Q: What does GGA-PBEsol give for Bi2WO6 in Aea2 (-1.5% uniaxial strain along [010]) (remark: without LO-TO splitting)?
A: The highest phonon wavenumber at q = 0 (without LO–TO splitting) is 969 cm⁻¹.
In experiments on unstrained Bi2WO6 (orthorhombic Aurivillius, Pca21), the highest zone-centre phonon is 816 cm⁻¹ (powder, 300 K, Raman).

Task: estimate the GGA-PBEsol result for ordered Al0.75Ga0.25N in P-4m2 (remark: without LO-TO splitting).
Answer: highest phonon wavenumber at q = 0 (without LO–TO splitting) 812 cm⁻¹

Q: What does GGA-PBEsol give for Cd4ZnS5 in I-4m2?
A: The lowest ω_opt(Γ) (< 0 if imaginary) is 42.37 cm⁻¹.

Task: estimate the PET-OMat-S (machine-learned potential) result for Pd4S in P-421c (+3.6% uniaxial strain along [100], other dimensions held) (remark: without LO-TO splitting).
Answer: highest phonon wavenumber at q = 0 (without LO–TO splitting) 292 cm⁻¹